Crystal	Symmetry	Case	Method	Remark	Result	experiment
ZrCu2Cd	Fm-3m	-	MS2	-	volume 16 Å³ per atom	-
titanium nickel silicide (Ti3NiSi4)	Pm	-0.75% strain applied along the [001] axis	PBEsol	-	theoretical band gap 0.0 eV	-
AlB2-type CrB2	-	P = 4 GPa	PBEsol	-	density of states within about 0.2 eV of the Fermi level 0.763 states/eV per atom; mean Fermi velocity 2.811 10⁵ m/s; spin polarisation near the Fermi level 48.82 %; largest spin moment on one atom 0.844 μB	CrB2 (hexagonal C32 (AlB2-type), P6/mmm) at ambient pressure: ordered moment 0.5 μB (single crystal, for Cr, neutron scattering)
lanthanum gallium aluminum oxide (LaGaAl2O6)	R3	-	MACE-MPA-0+D3(BJ) (machine-learned potential)	-	bulk modulus 190 GPa	-
HfNb7C2N6	Pmm2	at 5 GPa	PBE	-	density of states within about 0.4 eV of the Fermi level 0.432 states/eV per atom	-
InGaSe2	-	sheet	PBE0@PBE	doubtful	electron affinity 3.7 eV	-
magnesium gallium carbide (Mg3GaC)	Pm-3m	-	PBEsol	-	bulk modulus 68 GPa	-
lanthanum scandium aluminum oxide (La2ScAlO6)	P4/mmm	-	PBE	-	theoretical smallest direct gap 2.927 eV	-
WPCl	-	sheet, +4% biaxial strain in its plane	PBEsol	-	energy relative to the unstrained cell 34.97 meV/atom; mean in-plane stress, positive in tension 4.734 N/m	-
tantalum tungsten molybdenum carbide (TaW2MoC4)	Amm2	-	BLYP	-	theoretical band gap 0.0 eV	-
scandium aluminum nitride (ScAlN2)	P3m1	-	LAK	-	volume 13 Å³ per atom	-
Sn	P4/nmm	+2% strain along [001], no Poisson relaxation	PBEsol	-	theoretical band gap 0.0 eV	unstrained Sn (α (gray tin)): band gap 0.0 eV
zirconium tantalum aluminum carbide (ZrTaAlC)	P-3m1	-	PBEsol	-	volume 15 Å³ per atom	-
zinc tungsten nitride (Zn3WN4)	P2_1	-	GLLB-SC	-	hole mass (harmonic mean over directions) 0.967 m_e	-
Co-Ir compound CoIr	P-3m1	-	SCAN	-	density of states within about 0.2 eV of the Fermi level 0.919 states/eV per atom; mean Fermi velocity 3.706 10⁵ m/s; spin polarisation near the Fermi level -4.97 %; largest spin moment on one atom 1.932 μB	-
Mn-Co compound MnCo3	P2/m	-	WC	-	density of states within about 0.2 eV of the Fermi level 1.161 states/eV per atom; mean Fermi velocity 2.461 10⁵ m/s; spin polarisation near the Fermi level -51.07 %; largest spin moment on one atom 2.948 μB	Co0.75Mn0.25 (alloy, Fm-3m): ordered moment 0.6 μB (for Co, average moment)